Calculated properties

| formula | space group | system | method | remark | result | expt. |
|---|---|---|---|---|---|---|
| CsCuVO4 | P31c | - | r2SCAN | - | largest spin moment on one atom 0.630 μB | - |
| Ag5CrO4 | Pmn21 | - | PBE+U | - | largest spin moment on one atom 2.030 μB | - |
| FeNbO4 | Cmmm | spins alternating (001) planes | LAK | - | largest spin moment on one atom 4.141 μB | - |
| tetragonal SrRuO3 | I4/mcm | +1.5% [100] uniaxial strain | HSE06 | - | largest spin moment on one atom 1.139 μB | unstrained SrRuO3 (perovskite, Pnma): ordered moment 1.4 μB (for Ru, neutron diffraction) |
| Mn2OF5 | Pc | - | r2SCAN | - | largest spin moment on one atom 3.500 μB | - |
| Mo3NiC2 | P63/mmc | - | PBE | - | largest spin moment on one atom 0.000 μB | - |
| TiVS4 | - | 2D sheet | PBEsol | doubtful | largest spin moment on one atom 0.169 μB | - |
| Ca2Fe5B4 | Fmmm | - | PBE | - | largest spin moment on one atom 1.770 μB | - |
| CoCO3 | R-3c | - | PBE | - | largest spin moment on one atom 2.500 μB | - |
| CdCl2-type CoCl2 | - | +1.6% [11-20] uniaxial strain, lateral dimensions fixed | B3LYP | - | largest spin moment on one atom 2.648 μB | unstrained CoCl2 (rhombohedral, R-3m): ordered moment 3.1 μB (for Co, neutron diffraction) |
| CdMnSeTe | Cm | +1.5% uniaxial strain along [100] | LDA | - | largest spin moment on one atom 4.183 μB | - |
| GdNiGe3 | P2/m | - | PBE+U | - | largest spin moment on one atom 6.910 μB | - |
| Fe2SbPSe6 | - | 2D sheet | r2SCAN | - | largest spin moment on one atom 1.156 μB | - |
| rutile CoF2 | - | -4.5% (001) biaxial strain | rSCAN | - | largest spin moment on one atom 2.566 μB | unstrained CoF2 (rutile, P42/mnm): ordered moment 2.57 μB (powder, for Co, neutron diffraction) |
| SrCr2F10 | C2 | - | PBE+U | - | largest spin moment on one atom 2.010 μB | - |
| rhombohedral BiFeO3 | R3c | +0.75% biaxial strain in the (0001) plane | r2SCAN | - | largest spin moment on one atom 3.959 μB; energy relative to the unstrained cell 1.211 meV/atom; mean in-plane stress, positive in tension 2.314 GPa | BiFeO3 (R3c): ordered moment 3.9 μB (for Fe, give or take 0.2, including the spin that spreads onto neighbouring oxygen, at 5 K, by inelastic neutron scattering, on a single crystal) |